monoclinic ordered In0.2Ga0.6Al0.2As0.4Sb0.6 (space group Cm) (pressurized to 6 GPa) was studied in WC, where its calculated bandgap energy equals 0.54 eV.

cubic CuPdTi6 (space group Pm-3) was studied in hybrid DFT (HSE06), where its calculated bandgap energy equals 0.00 eV.

hexagonal Rh3BaB2 (space group P6/mmm) (biaxial ε_∥ = +2%, (0001) plane) was studied in mBEEF, where its calculated bandgap energy equals 0.00 eV.

half-Heusler BiPdSc was studied in B3LYP, where its calculated bandgap energy equals 0.83 eV.

tetragonal BiCdO2I (space group I4mm) was studied in mBJ, where its calculated bandgap energy equals 2.58 eV. As measured, BiCdO2I (alloy, I4/mmm) has a band gap of 2.52 eV (nanostructure, optical absorption edge).

Within HSEsol, rhombohedral BaCO3 (space group R3m) ((0001) in-plane biaxial strain of +1%, no out-of-plane cell relaxation) is found to have a calculated bandgap energy of 6.31 eV.

Within hybrid DFT (HSE06), tetragonal NiCrV4 (space group P4/mmm) is found to have a calculated bandgap energy of 0.00 eV.

Within hybrid DFT (HSE06), NaGaH2 (space group Cmcm) is found to have a calculated bandgap energy of 1.94 eV.

Within hybrid DFT (HSE06), monoclinic AlScO3 (space group P2_1/m) (biaxial ε_∥ = +1.5%, (100) plane) is found to have a calculated bandgap energy of 6.58 eV.

Within GW (G0W0 from r2SCAN), monoclinic ordered K1.5Rb0.5GeAs2 (space group Cm) is found to have a calculated bandgap energy of 1.96 eV.

Within HSEsol, cubic Ti6SiAs (space group Pm-3) is found to have a calculated bandgap energy of 0.00 eV.

Within r2SCAN+SOC, cubic Zn2AuRu (space group Fm-3m) is found to have a calculated bandgap energy of 0.00 eV.

monoclinic ordered Cs0.5K0.5InO (space group Cm) was studied in hybrid DFT (HSE06), where its calculated bandgap energy equals 1.25 eV.

orthorhombic AuCs2Cl (space group Cmcm) (biaxial ε_∥ = -1.2%, (001) plane) was studied in hybrid DFT (HSE06), where its calculated bandgap energy equals 1.14 eV.

Within hybrid DFT (HSE06), tetragonal CuScHf (space group P4/mmm) is found to have a calculated bandgap energy of 0.00 eV.

tetragonal ordered LiNaSe0.5Te0.5 (space group P4mm) was studied in MGGAC, where its calculated bandgap energy equals 2.71 eV.

Within DFT-LDA, tetragonal AlB2P2As (space group I-4m2) is found to have a calculated bandgap energy of 0.54 eV.

Al2PAs (space group P-4m2) (-2.4% uniaxial strain along [001]) was studied in DFT (PBEsol), where its calculated bandgap energy equals 1.10 eV.

Within hybrid DFT (HSE06), trigonal PtRbO6I (space group P312) (at the lattice parameters of KPtO6I) is found to have a calculated bandgap energy of 3.86 eV.

cubic ZnIr2Ge (space group Fm-3m) was studied in rSCAN, where its calculated bandgap energy equals 0.00 eV.

Within DFT-LDA, KLuS2 (space group R-3m) (on the lattice of KInS2) is found to have a calculated bandgap energy of 1.82 eV. Measurements on KLuS2 (R-3m) find an optical gap of 4.03 eV (at room temperature, by photoluminescence excitation, on Eu-doped single-crystalline platelets).

RaSrBr4 (space group R-3m) was studied in hybrid DFT (HSE06), where its calculated bandgap energy equals 5.24 eV.

Zr2S3Te (space group P3m1) (-0.5% biaxial strain in the (0001) plane) was studied in HISS, where its calculated bandgap energy equals 0.00 eV.

monoclinic GaMg2Ge (space group C2) was studied in DFT (PBEsol), where its calculated bandgap energy equals 0.00 eV.